DFT results

r²SCAN gives MoNb2O8 (No. 8) an E_f of -2.6 eV per atom. LDA gives CGe2LaMo2 (No. 123) (remark: doubtful: it includes the strain energy of another functional's geometry) an E_f of -0.4 eV per atom. rev-vdW-DF2 gives Ti2S2SeTe (P3m1) an E_f of -1.2 eV per atom. PBEsol predicts that Au2S4SiZn (No. 31) has an E_f of -0.4 eV per atom. PET-MAD-S 1.6 (machine-learned potential) predicts that CsRbCaBr4 (I4mm) has an E_f of -2.3 eV per atom. PET-OMAD-S+D3(BJ) (machine-learned potential) predicts that AsCa2NSr (No. 123) has an E_f of -1.2 eV per atom. r²SCAN gives CaPtAu2 (P4/mmm) an E_f of -0.6 eV per atom. SCAN predicts that Cu3FeN6Si6 (No. 162) (remark: doubtful: it includes the strain energy of another functional's geometry) has an E_f of 0.7 eV per atom. r²SCAN+SOC predicts that Al2Cu2S2SeTe (No. 8) has an E_f of -0.6 eV per atom. r²SCAN predicts that Mg3TaN3 (Cmcm) has an E_f of -1.0 eV per atom. Measurements on La2Al2O6 (R-3c) find a formation enthalpy of -3588 kJ/mol (298 K). HSE06 predicts that AlLaO3 (No. 194) has an E_f of -3.2 eV per atom. PBEsol+D3 predicts that BrCl5LuRb3 (No. 1) (remark: doubtful: it includes the strain energy of another functional's geometry) has an E_f of -2.2 eV per atom. MACE-MPA-0+D3(BJ) (machine-learned potential) predicts that Al4BrClI2S4 (No. 1) has an E_f of -1.2 eV per atom. rVV10 predicts that SSe2TeTi2 (No. 156) has an E_f of -1.1 eV per atom. PBEsol predicts that Hg4SSeTe2 (No. 156) has an E_f of -0.1 eV per atom. MACE-MPA-0+D3(BJ) (machine-learned potential) gives Bi3O10SbSi2 (No. 1) an E_f of -2.1 eV per atom. HSE06 predicts that Ba2NiCuAs2 (P-6m2) (remark: doubtful: it includes the strain energy of another functional's geometry) has an E_f of -0.9 eV per atom. HSE06 gives GeHNa (No. 11) an E_f of -0.1 eV per atom. SOGGA11 predicts that Ge2LaSi3 (No. 44) has an E_f of -0.3 eV per atom. Experiment gives BaO3Ti (P4mm) a formation enthalpy of -1660 kJ/mol (298 K, Barin's thermochemical tables). SCAN predicts that BaO3Ti (No. 11) (remark: doubtful: it includes the strain energy of another functional's geometry) has an E_f of -3.4 eV per atom. MACE-MPA-0 (machine-learned potential) predicts that ordered Ga0.625In0.375As (No. 156) has an E_f of -0.3 eV per atom. HSE06 gives AgRu2 (No. 194) an E_f of 0.4 eV per atom. mBEEF predicts that CoF6Sr (No. 166) (remark: doubtful: it includes the strain energy of another functional's geometry) has an E_f of -2.7 eV per atom. r²SCAN gives Pb5S2SeTe2 (No. 12) an E_f of -0.6 eV per atom.